First-principles data

orthorhombic CsSmGeSe4 (No. 19) | vdW-DF2 (remark: 4f levels left out) | calculated electronic band gap: 1.34 eV [observed: band gap 2.2 eV]
Cs2AgSbCl6 double perovskite (Fm-3m) | r2SCANh | calculated electronic band gap: 2.21 eV